DFT results

Formula & Space group & System & measured & Theory & Remark & Result \\
\hline
Co1 Mn1 N2 Zn6 & I4/mmm & - & - & LDA & doubtful & density of states within about 0.4 eV of the Fermi level 0.451 states/eV per atom; spin polarisation near the Fermi level 4.02 %; largest spin moment on one atom 1.500 μB \\
Ca1 Cu1 Mg1 & I4mm & - & - & HSE06 & - & lowest optical phonon at the zone centre (negative if imaginary) 124.5 cm⁻¹ \\
Te3SeO8 & Ama2 & - & - & r2SCAN+D4 & doubtful & hole mass (harmonic mean over directions) 1.363 m_e \\
O2 Rb2 Zn1 & Ibam & with the lattice vectors of K2ZnO2 & - & GW (G0W0@r2SCAN) & - & calculated band gap 4.53 eV \\
C1 N2 V2 Zr1 & Imm2 & - & - & PET-OMat-S (machine-learned potential) & - & volume 10.2 Å³ per atom \\
Ga4Se3S2 & C2/m & - & - & r2SCAN & - & volume 20.3 Å³ per atom \\
Ga2AlN3 & P3m1 & at 20 GPa & Ga2AlN3 (alloy, P63mc): band gap = 4.09 eV (film, photoluminescence peak) & GW (G0W0@HSE06) & - & calculated smallest direct gap 4.886 eV \\
Ni2 Pt1 Y3 & P4/mmm & - & - & optPBE-vdW & - & volume 20.2 Å³ per atom \\
Hf2 O8 Pb1 Si1 & Cmm2 & with the lattice vectors of Hf2SnSiO8 & - & PBEsol & - & calculated smallest direct gap 1.620 eV \\
Cu2 Se3 Ti1 & C2/m & - & - & r2SCAN & - & formation energy -0.77 eV per atom \\
Mo5 Ti1 & P4/mmm & - & - & r2SCAN & - & resistivity times mean free path, ρλ (along c) 10.50 10⁻¹⁶ Ω m² \\
Al2 Cu1 Ni1 Pt2 Ti2 & P-4m2 & - & - & PBEsol & - & density of states within about 0.2 eV of the Fermi level 0.645 states/eV per atom \\
MnCd3Se4 & P-42m & - & - & HISS & - & calculated band gap 2.23 eV \\
Ag1 Pt1 W1 & P4/nmm & - & - & HSEsol & - & volume 15.6 Å³ per atom \\
Ba1 Li1 P2 Sc1 & I-4m2 & - & - & r2SCAN0 & - & volume 23.6 Å³ per atom \\
Zn3PI3 & Pm & - & - & r2SCAN & - & static dielectric constant 9.0 \\